Simulation summary

At the SevenNet-0 (machine-learned potential) level, C3 N2 Nb1 Ti4 (No. 166) (remark: without LO-TO splitting) shows a top optical phonon of 619 cm⁻¹.
At the MACE-MPA-0 (machine-learned potential) level, IrCr2AsO8 (Cmmm) shows a bulk modulus of 209 GPa.
At the rev-vdW-DF2 level, δ-GaSe (shear strain of +1.5% between the [11̄00] and [112̄0] directions) shows a theoretical band gap of 0.68 eV. When GaSe (P63mc) is measured, the band gap is 2.3 eV (film, 3 layers, 77 K, scanning tunnelling spectroscopy).
According to ωB97X, Al1 O6 Pb2 Ta1 (No. 87) (pressure: 6 GPa) has a theoretical smallest direct gap of 9.244 eV.
According to PBEsol, YHgPb (P63mc) has a density of 10.76 g/cm³, a mean distance to the nearest neighbour of 3.042 Å, a lattice constant a of 5.050 Å, a lattice constant c of 6.940 Å and a mean distance from the Y site to its 14 nearest neighbours of 3.408 Å.
At the BEEF-vdW level, Cd1 Pb2 Se4 Sn1 (No. 166) shows an energy of formation of -0.53 eV per atom.
At the MS-PBEl level, Cr1 Zn1 (No. 123) (remark: not the ground state; doubtful) shows a volume of 12.3 Å³ per atom.
At the mBJ level, ordered Sn₀.₇₅Ge₀.₂₅Te (No. 13) (-1.5% [001] uniaxial strain) shows a median energy of the optical transitions of 1.629 eV.
According to mBEEF, SnBe3S3Se (Pmm2) has an energy of formation of -0.73 eV per atom.
According to LDA, HfTiSSe2Te (Pm) (+2.25% shear strain between [001] and [010]) (remark: doubtful: the cells may differ in a second way, such as a distortion that only some of them made, so their differences needn't come from the stated change) has a density of states within about 0.2 eV of the Fermi level of 0.187 states/eV per atom.
At the PET-OMat-S (machine-learned potential) level, Co1 Fe1 Ni3 (No. 160) shows an elastic constant C44 of 78.88 GPa, a Poisson's ratio (Hill average) of 0.280, a longitudinal speed of sound in a polycrystal of 5.746 km/s, a transverse speed of sound in a polycrystal of 3.175 km/s and an elastic Debye temperature of 474.3 K.
According to r2SCAN, Ba1 Ir1 O4 Sr1 (No. 107) has a volume of 14.7 Å³ per atom.